First-principles data

Q: What does PET-OMAD-S (machine-learned potential) give for CuAu-ordered AlGaAs2?
A: The cell volume per atom is 23 Å3/atom.

Q: What does LDA give for TaNbP2 (space group Pc) (biaxially strained by -1.5% in the (001) plane)?
A: The cell volume per atom is 15 Å3/atom.

Q: What does PBE give for Ni4GeSi3 (space group R3) (biaxially strained by -1% in the (0001) plane)?
A: The cell volume per atom is 12 Å3/atom.

Q: What does PBE give for In2AlAs3 (space group P3m1) (uniaxial strain ε = -2.4% along [11-20])?
A: The cell volume per atom is 27 Å3/atom.

Task: estimate the SevenNet-l3i5 (machine-learned potential) result for Ag3Au5 (space group I4/mmm) (biaxially strained by +1% in the (110) plane).
Answer: cell volume per atom 18 Å3/atom

Task: estimate the PBE+D3(BJ) result for In8Se5S3 (space group P3m1).
Answer: cell volume per atom 28 Å3/atom

In the lab, CaBr2 (Pnnm) shows a volume of 32.74 Å³/atom (diffraction).
Task: estimate the PBE result for rutile-type CaBr2 (space group P42/mnm).
Answer: cell volume per atom 35 Å3/atom

Task: estimate the GFN1-xTB (tight binding) result for zinc-blende aluminum phosphide.
Answer: cell volume per atom 21 Å3/atom

Q: What does PET-OMAD-S (machine-learned potential) give for WNi2Al (space group Fm-3m)?
A: The cell volume per atom is 13 Å3/atom.

Q: What does PBEsol give for TiVO4 (space group Pc)?
A: The cell volume per atom is 10 Å3/atom.

Task: estimate the PET-OMat-S (machine-learned potential) result for SbGaP2 (space group Pmmn).
Answer: cell volume per atom 20 Å3/atom

Task: estimate the vdW-DF-cx result for Zr10AlCd6Sn (space group P-31m).
Answer: cell volume per atom 21 Å3/atom

Task: estimate the CHGNet 0.3.0 (machine-learned potential) result for VNbO4 (space group Pc) (biaxially strained by +0.8% in the (001) plane).
Answer: cell volume per atom 12 Å3/atom

As measured, unstrained InSb (F-43m) has a volume of 34.12 Å³/atom (diffraction).
Q: What does PBE give for wurtzite indium antimonide (biaxially strained by +3% in the (11-20) plane)?
A: The cell volume per atom is 38 Å3/atom.

Q: What does PET-OMat-S (machine-learned potential) give for TaV4WC6 (space group P-6) (biaxially strained by +0.8% in the (0001) plane)?
A: The cell volume per atom is 10 Å3/atom.

In the lab, unstrained Ag (P63/mmc) shows a volume of 17.81 Å³/atom (diffraction).
Q: What does r²SCAN give for 2H-silver (biaxially strained by -1.2% in the (0001) plane)?
A: The cell volume per atom is 17 Å3/atom.

Task: estimate the PBEsol result for InGa2P2As (space group Imm2) (uniaxial strain ε = +2.4% along [100]).
Answer: cell volume per atom 23 Å3/atom

Q: What does PBE give for Ta3C2 (space group P63/mmc)?
A: The cell volume per atom is 13 Å3/atom.

Task: estimate the PBEsol result for PdPtSi2 (space group P2_1/m) (uniaxial strain ε = -1.5% along [010]).
Answer: cell volume per atom 15 Å3/atom

In the lab, RbAu4In2 (I4/mcm) shows a volume of 23.06 Å³/atom (293 K, diffraction).
Task: estimate the PBEsol result for RbAu4In2 (space group I4/mcm).
Answer: cell volume per atom 23 Å3/atom

Experiment gives unstrained GaN (P63mc) a volume of 11.52 Å³/atom (diffraction).
Q: What does Tersoff (force field) give for wurtzite GaN (space group P63mc) (+3% biaxial strain in the (0001) plane)?
A: The cell volume per atom is 12 Å3/atom.

Q: What does GFN1-xTB (tight binding) give for W4Se7Te (space group P3m1) (+3% biaxial strain in the (0001) plane)?
A: The cell volume per atom is 20 Å3/atom.

When unstrained WC (P-6m2) is measured, the volume is 10.32 Å³/atom (diffraction).
Task: estimate the SevenNet-l3i5 (machine-learned potential) result for tungsten carbide (space group Cmcm) (uniaxial strain ε = -1.2% along [100]).
Answer: cell volume per atom 11 Å3/atom

Task: estimate the vdW-DF result for LiCaN (space group Pnma) (biaxially strained by -1% in the (001) plane).
Answer: cell volume per atom 15 Å3/atom

Experimentally, TaN (P6/mmm) has a volume of 11.28 Å³/atom (diffraction).
Q: What does PET-OMat-S (machine-learned potential) give for tantalum nitride (space group P6_3mc)?
A: The cell volume per atom is 13 Å3/atom.

Task: estimate the PET-OMat-S (machine-learned potential) result for PbAl2SnO6 (space group Fm-3m).
Answer: cell volume per atom 11 Å3/atom

As measured, unstrained ZnSiO3 (C2/c) has a volume of 11.05 Å³/atom (diffraction).
Task: estimate the PBEsol result for zinc metasilicate (space group C2/m) (uniaxial strain ε = -0.75% along [010]).
Answer: cell volume per atom 9 Å3/atom

Task: estimate the PET-OMAD-S (machine-learned potential) result for Cd2SeTe (space group P3m1) (at 4 gigapascals).
Answer: cell volume per atom 29 Å3/atom

When unstrained MgCl2 (P-3m1) is measured, the volume is 22.68 Å³/atom (diffraction).
Task: estimate the PBEsol+D3 result for magnesium chloride (space group P4_2/mnm) (biaxially strained by -1% in the (001) plane).
Answer: cell volume per atom 21 Å3/atom

Q: What does PET-OMat-S (machine-learned potential) give for Al3PAs2 (space group C222_1)?
A: The cell volume per atom is 23 Å3/atom.

Task: estimate the PBE result for Al2Ru (space group Fm-3m).
Answer: cell volume per atom 17 Å3/atom

Q: What does PBE give for TiCoSi (space group Pnma)?
A: The cell volume per atom is 13 Å3/atom.